First-principles data

crystal & space group & case & method & remark & calculated minimum vertical band gap [eV] & measured \\
\hline
Cd2Sb2O7 (cadmium pyroantimonate) & C2/m, monoclinic & - & HSE06 & - & 3.029 & - \\
Ga5P2As3 & R3m, rhombohedral & - & optB88-vdW & - & 0.741 & GaAs0.6P0.4 (alloy, F-43m): band gap = 1.91 eV (300 K) \\
BiSbS3 & R3m, rhombohedral & - & HSE06@PBE & - & 0.809 & - \\
NaAuRe2O8 & I-4, tetragonal & at 1.5 GPa & r²SCAN & - & 1.620 & - \\
B1 cadmium sulfide & - & - & PBE+D3 & - & 1.791 & CdS (hexagonal, P63mc): band gap = 2.42 eV \\
In2PAs & P-4m2, tetragonal & +1.5% uniaxial strain along [001] & HSE06 & - & 0.859 & - \\
ScGaO3 & R32, rhombohedral & at 4 GPa & LDA & - & 3.720 & - \\
Si5Ge3Sn2 & R3m & +2.4% uniaxial strain along [0001] & r²SCAN & doubtful: the gap is so narrow that the bands may be crossed or inverted & 0.061 & - \\